First-principles data

Crystal; Symmetry; Case; Method; Remark; Result; measured
C10Cl4N4S4; P21/c; -; r²SCAN; -; "mean clamped-ion dielectric constant 3.786; polarization-averaged long-wavelength refractive index 1.946"; -
MoCo₂Al; No. 225; up-down-up-down spin configuration; LDA; -; max. atomic spin moment m_s 0.610 μ_B; -
VSeS; R-3m; on the lattice of TaSeS; rev-vdW-DF2; -; net magnetic moment μ 0.28 Bohr magnetons per atom; -
Cd2Zn2Se3Te; C2; -; r²SCAN+D3(BJ); doubtful: it includes the strain energy of another functional's geometry; ΔH_f -0.70 eV/atom; -
Pt₈Cu; No. 139; constrained to the Rh₈Cu lattice; LDA; -; theoretical E_gap 0.00 eV; -
Rh4BiP3S4; R3; -; HSE06; -; theoretical E_gap 1.67 eV; -
Li2YbLuF8; I-4; -; r²SCAN0; 4f levels left out; theoretical E_gap 11.46 eV; -
Ba₂LaRuO₆; No. 148; -; r²SCAN+SOC; -; "max. atomic spin moment m_s 2.087 μ_B; maximum absolute m_orb over all atomic sites 0.023 μ_B"; Ba2LaRuO6 (P-1): ordered moment = 1.96 μB (powder, for Ru, neutron diffraction)
CaBi2HfO6; R3; -; TASK; doubtful; directional harmonic mean hole mass ⟨1/m_h*⟩⁻¹ 3.186 mₑ; -
Y₂Fe₂In; No. 65; -1.6% biaxial strain parallel to (010); r²SCAN; -; "unit-cell parameter a 3.638 Å; lattice constant b 13.76 Å; unit-cell edge length c 4.073 Å; theoretical density 6.584 g/cm3; mean nearest-neighbour distance 2.577 Å; min. Fe–1NN distance 2.083 Å"; -
Pb2AlTaO6; R-3; -; r²SCAN+rVV10; -; m_e* 0.89 mₑ; -
ZrS; No. 186; -; PBEsol; -; "theoretical density 4.896 g/cm3; mean nearest-neighbour distance 2.470 Å; unit-cell parameter a 3.470 Å; unit-cell edge length c 8.018 Å; min. NN distance for Zr 2.470 Å"; -
HfTa2S2Se4; P3m1; +4.5% biaxial strain in the (0001) plane; r²SCAN+D3(BJ); -; "density of states within about 0.2 eV of the Fermi energy 0.640 states/eV per atom; E(ε) − E(0) 57.11 meV atom⁻¹; mean biaxial stress (tension positive) 8.357 GPa"; -
Ni4In5; I4/mmm; -; r²SCAN; -; ΔH_f 0.23 eV/atom; -
NdPd₂Sn₂; No. 139; -; PBEsol+SOC; doubtful; density of states within about 0.2 eV of the Fermi energy 1.702 states/eV per atom; -
Y2PtZnO6; R-3; -; HSE06; -; "theoretical density 7.372 g/cm3; mean nearest-neighbour distance 2.054 Å; unit-cell parameter a 5.578 Å; unit-cell edge length c 13.40 Å; mean Pt-site bond distance (CN = 6) 2.004 Å"; -
La₂RhPdB₂N₂; No. 5; -; PET-OMat-S (machine-learned potential); -; ΔH_f -1.10 eV/atom; -
W₂VSnS₈; No. 156; -; PBEsol+DMFT; -; "largest persistent d-electron local moment in the paramagnet 0.666 μ_B; largest instantaneous d-shell magnetic moment 1.887 μ_B; mass enhancement m*/m 1.426"; -
wolframite-type MgWO₄; No. 13; ε_biax = +1% in the (001) plane, all other strains zero; r²SCAN; -; m_e* 2.24 mₑ; -
Y3NbO7; Cmcm; +2.4% biaxial strain in the (001) plane; HSE06; -; volume per atom 13.4 Å³/atom; -
MnGe₄; No. 69; -; r²SCAN; -; net magnetic moment μ 0.00 Bohr magnetons per atom; -
TiRhCo₂; No. 123; -; r²SCAN; doubtful: a missing or small moment may come from starting with too little spin, or none; K_0 240 GPa; -
FeAl; No. 221; uniaxial [110] strain of +2%; HISS; -; theoretical E_gap 0.00 eV; unstrained FeAl (Pm-3m): band gap = 0 eV (metallic, no gap)
SmAgTe₂; No. 166; -; PBEsol; -; ΔH_f -0.76 eV/atom; -